When VO2 (monoclinic M1, P21/c) is measured, the bulk modulus is 194 GPa (single crystal, 300 K, single-crystal XRD equation of state). We ran r2SCAN+U on paramontroseite VO2 in Pnma (remark: In frozen waves, with the same functional and other k-points, the mode nearest to the one at 193i cm⁻¹ lies at 177i, so that frequency is doubtful; In frozen waves, with the same functional and other k-points, the mode nearest to the one at 264 cm⁻¹ lies at 250, so that frequency is doubtful) and found that its B is 90 GPa.

When orthorhombic hafnium oxide sulfate (HfO(SO4)) in Pnma is calculated with r²SCAN, the B is 113 GPa.

When hexagonal cesium lead fluorocarbonate (CsPb(CO3)F) in P-6m2 is calculated with r²SCAN, the B is 49 GPa.

We ran r²SCAN on hexagonal Ni6MgSi6 in P6/mmm and found that its B is 178 GPa.

We ran r²SCAN on orthorhombic RbLiB2H8 in Cmc2_1 and found that its B is 16 GPa.

When K3NbO(HF2)F5 in C2/c is calculated with r²SCAN, the B is 26 GPa.

We ran r²SCAN on tetragonal Ti7ZrBa8O24 in I4mm and found that its B is 122 GPa.

We ran r²SCAN on hexagonal perovskite barium vanadium trisulfide and found that its B is 50 GPa.

We ran r2SCAN+rVV10 on tetragonal Ba8Sb4H2O in I4/mmm and found that its B is 37 GPa.

We ran r2SCAN+U on columbite ferrous niobate (remark: In frozen waves, with the same functional and other k-points, the mode nearest to the one at 92i cm⁻¹ lies at 106i, so that frequency is doubtful) and found that its B is 157 GPa.

When tetragonal silver hexafluorotantalate (AgTaF6) in P4_2/mcm is calculated with r²SCAN, the B is 41 GPa.

When A15 triniobium germanide is calculated with r²SCAN (remark: In frozen waves, with the same functional and other k-points, the mode nearest to the one at 26i cm⁻¹ lies at 5, so that frequency is doubtful; In frozen waves, with the same functional and other k-points, the mode nearest to the one at 108 cm⁻¹ lies at 121, so that frequency is doubtful), the B is 181 GPa.

When orthorhombic ZrInMnF7 in Cmcm is calculated with r2SCAN+U, the B is 67 GPa.

We ran r²SCAN on cubic NiTi2 in Fd-3m (remark: In frozen waves, with the same functional and other k-points, the mode nearest to the one at 128 cm⁻¹ lies at 140, so that frequency is doubtful) and found that its B is 147 GPa.

We ran r2SCAN+rVV10 on monoclinic AsTeSe in C2/m and found that its B is 22 GPa.

We ran r²SCAN on hexagonal Ti3Mg2O8 in P6_3mc and found that its B is 144 GPa.